Computed values

Ta9Sn2Pb [C2/m], biaxially strained by -3.6% in the (100) plane, cell otherwise fixed
functional: DFT-r2SCAN
remark: without LO-TO splitting
maximum zone-center phonon frequency (no LO-TO splitting): 243 cm-1

SrZrSO6 [P312]
functional: DFT-r2SCAN
remark: without LO-TO splitting
maximum zone-center phonon frequency (no LO-TO splitting): 753 cm-1

YAg2Zn2 [I4/mmm], -1.2% (110) biaxial strain
functional: DFT-HSE06
remark: without LO-TO splitting
maximum zone-center phonon frequency (no LO-TO splitting): 232 cm-1

BaSi4O9 [C2]
functional: MACE-MPA-0 (machine-learned potential)
remark: without LO-TO splitting
maximum zone-center phonon frequency (no LO-TO splitting): 989 cm-1

ZnAsS3 [C2/m]
functional: DFT (LDA)
remark: without LO-TO splitting
maximum zone-center phonon frequency (no LO-TO splitting): 412 cm-1

nitrogen [C2/c], P = 6 GPa
functional: rVV10
remark: without LO-TO splitting
maximum zone-center phonon frequency (no LO-TO splitting): 2327 cm-1
experiment: N2 (Pa-3) at ambient pressure: highest zone-centre phonon 2328 cm⁻¹ (Raman)

HfIr2Si2 [I4/mmm]
functional: DFT-r2SCAN
remark: without LO-TO splitting
maximum zone-center phonon frequency (no LO-TO splitting): 590 cm-1

In3GaP3As [Pmm2]
functional: DFT-r2SCAN
remark: without LO-TO splitting
maximum zone-center phonon frequency (no LO-TO splitting): 345 cm-1

Zr4GeC2S [P-6m2]
functional: PET-OMat-S (machine-learned potential)
remark: without LO-TO splitting
maximum zone-center phonon frequency (no LO-TO splitting): 553 cm-1

AgCuSn [I4mm]
functional: DFT-r2SCAN
remark: without LO-TO splitting
maximum zone-center phonon frequency (no LO-TO splitting): 167 cm-1

VRh [Cmmm]
functional: DFT-PBEsol
remark: without LO-TO splitting
maximum zone-center phonon frequency (no LO-TO splitting): 310 cm-1

Cs2NaAuO [P4/mmm]
functional: PBEsol+D3
remark: without LO-TO splitting
maximum zone-center phonon frequency (no LO-TO splitting): 462 cm-1

Co2Sn3Pb [Fmm2], P = 6 GPa
functional: PET-OMat-S (machine-learned potential)
remark: without LO-TO splitting
maximum zone-center phonon frequency (no LO-TO splitting): 230 cm-1

Cd3Mg3S2Se4 [P3m1]
functional: PET-OMat-S (machine-learned potential)
remark: without LO-TO splitting
maximum zone-center phonon frequency (no LO-TO splitting): 312 cm-1

Ca3BSbO3 [P63/mmc]
functional: DFT-PBEsol
remark: without LO-TO splitting
maximum zone-center phonon frequency (no LO-TO splitting): 1263 cm-1

ZrSnPtS6 [P3m1], applied [11-20]–[1-100] shear of +2.25%
functional: PET-MAD-S 1.6+D3(BJ) (machine-learned potential)
remark: without LO-TO splitting
maximum zone-center phonon frequency (no LO-TO splitting): 370 cm-1